Simulation summary

SevenNet-l3i5 (machine-learned potential) gives Ta2BaO6 (space group C2/m, no. 12) a formation energy of -2.97 eV per atom. MACE-MPA-0 (machine-learned potential) gives Zn2BaSi (space group R-3m, no. 166) a formation energy of -0.15 eV per atom. PBEsol predicts that Cd3Sc3P3SeS2 (space group Cm) has a mean electron effective mass of 0.23 electron masses. PBEsol+SOC predicts that orthorhombic IrV has a calculated band gap of 0.00 eV. MS-B86bl predicts that Hf6CNO (space group P312) (-4.5% uniaxial strain along [1-100], other dimensions held) has a density of states within about 0.2 eV of the Fermi level of 0.653 states/eV per atom. PBEsol predicts that Sn3S5Se (space group P3m1, no. 156) has a calculated band gap of 0.00 eV. LAK predicts that rutile MoO2 (space group P4_2/mnm, no. 136) has a density of states within about 0.2 eV of the Fermi level of 0.200 states/eV per atom, a spin polarisation near the Fermi level of 100 % and a largest spin moment on one atom of 1.912 μB. r2SCAN predicts that TiNbSi4 (space group C2/m, no. 12) has a volume of 14.3 Å³ per atom. MS-PBEl predicts that TaPt (space group P4/nmm) has a density of states within about 0.2 eV of the Fermi level of 0.448 states/eV per atom and a mean Fermi velocity of 5.731 10⁵ m/s. BEEF-vdW predicts that HgO2 (space group Pa-3, no. 205) (under 10 GPa pressure) has a density of states within about 0.4 eV of the Fermi level of 0.251 states/eV per atom. HSE06 predicts that HfCu2Rb2S4 (space group C222, no. 21) (-1.5% [001] uniaxial strain) has a longest distance from Hf to its first shell of neighbours of 2.378 Å and a mean transverse strain of 0.335 %. r2SCAN+rVV10 predicts that Ti2ZrS2Se4 (space group C2/m, no. 12) has a density of 4.668 g/cm³, a mean distance to the nearest neighbour of 2.509 Å, a lattice constant a of 13.66 Å, a lattice constant b of 3.590 Å, a lattice constant c of 8.589 Å and a β of the conventional cell of 106.8 °. In experiments on InSe (P63/mmc), the band gap is 1.34 eV (as the energy of the lowest free exciton, at 17 K, by optical absorption, on a single crystal). HSE06+D3 gives beta-InSe (space group P6_3/mmc, no. 194) (+0.5% [11-20] uniaxial strain) a calculated band gap of 1.23 eV. r2SCAN predicts that SrSiN2 (space group I-42d, no. 122) (keeping the SrGeN2 lattice) has a mean distance to the nearest neighbour of 2.035 Å and a mean distance from the Si site to its 4 nearest neighbours of 1.794 Å. PET-MAD-S 1.6 (machine-learned potential) predicts that Sb4SSe5 (space group C2/m) has a bulk modulus of 24 GPa. HSE06 gives PbCaAg2Br6 (space group R3, no. 146) a calculated band gap of 3.81 eV.